DFT (PBEsol) run on BeTe [F-43m, cubic], -2.25% [110] uniaxial strain finished: minimum optical phonon frequency ω_min at the Γ point (imaginary modes negative) = 475.5 cm-1, directionally averaged lattice thermal conductivity κ_L at 300 K = 85.83 W/(m·K), mean κ_lat of the monoisotopic crystal at T = 300 K = 168.4 W/(m·K)
optPBE-vdW run on Cu2AuIn [P4/mmm, tetragonal] finished: DOS near E_F (about ±0.2 eV) = 0.277 states/eV per atom, Fermi velocity averaged over the Fermi surface = 11.40 10⁵ m/s, arithmetic mean of the Voigt and Reuss shear moduli = 26.58 GPa, E_VRH = 73.53 GPa, elastic stiffness coefficient c11 = 141.8 GPa, elastic stiffness coefficient c12 = 78.86 GPa
MACE-MPA-0 (machine-learned potential) run on Fe3PbGe2 [P-6m2] (remark: without LO-TO splitting) finished: ω_max(Γ) = 245 cm-1
DFT (LDA) run on PbWF6 [Fm-3m, cubic] finished: elastic stiffness coefficient c11 = 168.8 GPa, elastic stiffness coefficient c12 = 18.06 GPa, elastic stiffness coefficient c44 = -1.82 GPa
MACE-MPA-0 (machine-learned potential) run on LuIr4Au [F-43m, cubic], same cell size and shape as LuNi4Au (remark: without LO-TO splitting) finished: ω_max(Γ) = 385 cm-1
hybrid DFT (HSE06) run on Ru2Co3 [C2/m, monoclinic] finished: magnetic moment = 1.46 Bohr magnetons per atom
DFT (r2SCAN) run on Al2CO [I-42d, tetragonal] finished: hole eff. mass (directional harmonic avg.) = 1.310 m_0, relative total energy (P-4m2 phase taken as zero) = 1.27 meV atom⁻¹
DFT (PBEsol) run on ZrCuGa2 [P4/nmm, tetragonal] finished: formation energy per atom = -0.40 eV atom⁻¹
HSE12s run on Zr2Se [P-3m1, trigonal] finished: DOS near E_F (about ±0.2 eV) = 0.276 states/eV per atom, Fermi velocity averaged over the Fermi surface = 3.980 10⁵ m/s
PET-OMAD-S (machine-learned potential) run on NaGaGeSe2S2 [C2, monoclinic] finished: formation energy per atom = -0.64 eV atom⁻¹
GAM run on Pb8SSe3Te4 [R-3m, rhombohedral] finished: CBM effective mass = 0.16 m_0
DFT (r2SCAN) run on PtAgCu2 [I4/mmm, tetragonal] finished: unit-cell parameter a = 4.040 Å, unit cell dimension c = 6.777 Å, ρ = 12.91 g/cc, avg. NN distance r_NN = 2.636 Å
rVV10 run on CuSe [Pmmn, orthorhombic] finished: minimum optical phonon frequency ω_min at the Γ point (imaginary modes negative) = 42.64 cm-1
hybrid DFT (HSE06) run on TaCo2Sb2 [P-3m1] finished: volume = 20.8 Å3/atom
DFT (r2SCAN) run on K [Im-3m, cubic], under biaxial strain of +2% in the (001) plane finished: volume = 77.4 Å3/atom [measured: unstrained K (Im-3m): volume 72.23 Å³/atom (78 K, diffraction)]
hybrid DFT (HSE06) run on Sc3IrGa5 [P-62m] finished: volume = 17.5 Å3/atom